{"compound": "AgAsO3", "space_group": "C2/m", "method": "BEEF-vdW", "cell volume per atom [A^3/atom]": 13, "measured": "AgAsO3 (Pca21): volume 13.57 Å³/atom (diffraction)"}
{"compound": "SrClBr", "space_group": "R-3m", "method": "DFT (PBEsol)", "cell volume per atom [A^3/atom]": 30}
{"compound": "TaNbCN", "space_group": "R3m", "method": "DFT (r2SCAN)", "cell volume per atom [A^3/atom]": 11}
{"compound": "RbAlSiO4", "space_group": "I-4", "method": "DFT (r2SCAN)", "cell volume per atom [A^3/atom]": 16}
{"compound": "ScSn2 intermetallic", "space_group": "Cmcm", "method": "DFT-LDA", "cell volume per atom [A^3/atom]": 22}
{"compound": "Ag2HgSnSTe3", "space_group": "Cm", "method": "PET-OMAD-S (machine-learned potential)", "cell volume per atom [A^3/atom]": 30}
{"compound": "MgTe (magnesium telluride)", "space_group": "R-3m", "system": "-0.5% isotropic strain within the (0001) plane", "method": "HSE06+D3(BJ)", "cell volume per atom [A^3/atom]": 30, "measured": "unstrained MgTe (P63mc): volume 32.42 Å³/atom (diffraction)"}
{"compound": "LiZrNO", "space_group": "Pmmn", "method": "DFT (PBEsol)", "cell volume per atom [A^3/atom]": 11}
{"compound": "Cd3Hg2ZnS6 (cadmium mercury zinc sulfide)", "space_group": "P3m1", "method": "DFT-LDA", "cell volume per atom [A^3/atom]": 23}
{"compound": "HfAu2Al intermetallic", "space_group": "P63/mmc", "method": "DFT (r2SCAN)", "cell volume per atom [A^3/atom]": 18}
{"compound": "FeS (iron sulfide)", "space_group": "P4/nmm", "system": "uniaxial [100] strain of -2%", "method": "r2SCAN+D3(BJ)", "cell volume per atom [A^3/atom]": 16, "measured": "unstrained FeS (P4/nmm): volume 16.98 Å³/atom (diffraction)"}
{"compound": "CdGa3 intermetallic", "space_group": "P4/mmm", "method": "DFT (r2SCAN)", "remark": "doubtful", "cell volume per atom [A^3/atom]": 19}
{"compound": "ZnTa2N4 (zinc tantalum nitride)", "space_group": "Fd-3m", "method": "MACE-MPA-0 (machine-learned potential)", "cell volume per atom [A^3/atom]": 12}
{"compound": "K2PdCl3Br", "space_group": "Amm2", "method": "PET-OMat-S (machine-learned potential)", "cell volume per atom [A^3/atom]": 32}
{"compound": "Ba2Ag2SeTeF2", "space_group": "P4mm", "system": "+1.5% isotropic strain within the (100) plane", "method": "DFT (r2SCAN)", "cell volume per atom [A^3/atom]": 24}
{"compound": "Ti3Mo", "space_group": "P4/nmm", "method": "DFT-LDA", "cell volume per atom [A^3/atom]": 16}
{"compound": "Li2Ca2SbBi", "space_group": "P-6m2", "method": "rVV10", "cell volume per atom [A^3/atom]": 26}
{"compound": "In6BAs7", "space_group": "R3m", "method": "PET-MAD-S 1.6 (machine-learned potential)", "cell volume per atom [A^3/atom]": 26}
{"compound": "Mg2GaPN4", "space_group": "Pmn21", "system": "-0.8% isotropic strain within the (001) plane", "method": "PET-OMat-S (machine-learned potential)", "cell volume per atom [A^3/atom]": 11}
{"compound": "AgCuTl2Se4", "space_group": "I-42m", "method": "DFT (PBEsol)", "cell volume per atom [A^3/atom]": 27}
{"compound": "MgYPt2", "space_group": "P4/mmm", "method": "HSEsol+SOC", "cell volume per atom [A^3/atom]": 18}
{"compound": "RbMgCl3", "space_group": "Pm-3m", "method": "r2SCAN+D4", "cell volume per atom [A^3/atom]": 25, "measured": "RbMgCl3 (P63/mmc): volume 25.54 Å³/atom (diffraction)"}
{"compound": "Ag2TiCrS4 (silver titanium chromium sulfide)", "space_group": "P2/m", "method": "MACE-MPA-0 (machine-learned potential)", "cell volume per atom [A^3/atom]": 20}
{"compound": "Al4Te3SeAt4", "space_group": "P1", "system": "P = 1 GPa", "method": "HSE06+D3", "cell volume per atom [A^3/atom]": 35}